DFT-r2SCAN predicts that a neutral Hf vacancy in a sheet of Hf2ZrS4Te2 (36-atom cell) has an EA of 5.91 eV.
rev-vdW-DF2 gives a freestanding sheet of Ge2SeTe (P21/m, #11) (2-layer) (remark: doubtful: the cells may differ in a second way, such as a distortion that only some of them made, so their differences needn't come from the stated change) an EA of 4.05 eV.
DFT-PBE predicts that the InBP2(11-20) surface (P3m1, #156) (7.3 Å thick film) has an EA of 4.24 eV.
DFT-PBE gives the orthorhombic LaTaO4(010) surface (14.7 Å thick film) an EA of 2.83 eV.
DFT (LDA) gives a freestanding sheet of SnBiSbS4 (R3m, #160) (1 ML) (remark: doubtful) an EA of 5.48 eV.
DFT-PBEsol predicts that the InAlO3(11-20) surface (R3m, #160) (9.7 Å thick film) has an EA of 4.37 eV.
HSE06@PBE gives the GeSi3(010) surface (Pmc21, #26) (13.4 Å layer with hydrogen surface passivation) an EA of 3.41 eV.
DFT-PBE predicts that the Ag4GeCS6(010) surface (Cm, #8) (11.8 Å thick film) has an EA of 4.74 eV.
HSE06@PBE predicts that the InAlN2(11-20) surface (R3m, #160) (9.9 Å thick film) has an EA of 4.04 eV.
DFT-PBE predicts that the rutile TiO2(100) surface (P42/mnm, #136) (13.8 Å thick film) has an EA of 5.45 eV. In the lab, TiO2 (rutile, P42/mnm) shows an electron affinity of 3.9 eV (approximate).
DFT-HSE06 gives the (11-20) surface of 9R-ZnS (R3m) (3.8 Å film) an EA of 2.80 eV. When ZnS (phase not stated) is measured, the electron affinity is 3.9 eV (300 K).
DFT-PBEsol predicts that the (110) surface of MgV2O6 (C2/m) (9.8 Å film) has an EA of 4.97 eV.
DFT-PBE predicts that the InGaAsSb(010) surface (Pmm2, #25) (15.4 Å thick film) has an EA of 4.33 eV.
DFT-PBEsol predicts that the (0001) surface of 4H-Ge (P63/mmc) (6.6 Å film, hydrogen-capped) has an EA of 3.89 eV.
DFT-r2SCAN gives the (101) surface of Na4SSe (P4/mmm) (7.7 Å film) an EA of 1.36 eV.
PBE+rVV10L gives the LiBaBi(11-20) surface (P-6m2, #187) (9.7 Å thick film) an EA of 2.75 eV.
DFT-PBE predicts that the Mg4ZnO5(100) surface (C2/m, #12) (17.2 Å thick film) has an EA of 4.06 eV.
DFT-PBE gives the monoclinic HfO2(001) surface (P21/c, #14) (5.2 Å thick film) an EA of 2.78 eV. Experimentally, HfO2 (phase not stated) has an electron affinity of 2.7 eV.
HSE06@PBE gives a freestanding sheet of orthorhombic SnSe (Pnma, #62) (1 ML) (remark: doubtful: the k-points may have missed a band edge, or a crossing of bands) an EA of 3.14 eV. When SnSe (orthorhombic (GeS-type, Pnma)) is measured, the electron affinity is 4.03 eV ((100) face, photoemission plus optical absorption).
DFT (LDA) gives a sheet of CdCl2 (R-3m) (1 layer) an EA of 4.58 eV.
PW91 predicts that the SrNiO2(001) surface (Cmcm, #63) (7.4 Å thick film) has an EA of 3.21 eV.
DFT (LDA) gives a sheet of BN (P-6m2) (2 layers) (remark: doubtful) an EA of 1.81 eV. Experimentally, BN (cubic, F-43m) has an electron affinity of -0.3 eV.
DFT-r2SCAN gives a freestanding sheet of BiSbSeTe2 (R3m, #160) (3-layer) (remark: doubtful) an EA of 4.35 eV.
HSE03 gives the AlTaO4(001) surface (C2/m, #12) (18.4 Å thick film) an EA of 2.59 eV.
DFT-PBE predicts that the (11-20) surface of B2PSb (P3m1) (8.7 Å film) has an EA of 4.49 eV.
HSE06@PBE gives a sheet of PbBr2 (Pnma) (2 layers) an EA of 4.01 eV.
DFT-PBEsol gives the gamma-Y2Si2O7(010) surface (10.8 Å thick film) an EA of 2.31 eV.
DFT-r2SCAN gives the YSc2In2N5(010) surface (Imm2, #44) (4.6 Å thick film) an EA of 2.65 eV.
rev-vdW-DF2 gives a sheet of PbSb2Te4 (R-3m) (2 layers) an EA of 4.58 eV.
DFT-r2SCAN predicts that the beta-quartz BeF2(10-11) surface (10.0 Å thick film) has an EA of 2.29 eV.
HSEsol gives Hg replacing In in a sheet of InTe (1 of 18 replaced) (remark: doubtful) an EA of 5.26 eV.
HSE06+D3(BJ) predicts that the AlH3(010) surface (Pnnm, #58) (11.0 Å thick film) has an EA of 2.98 eV.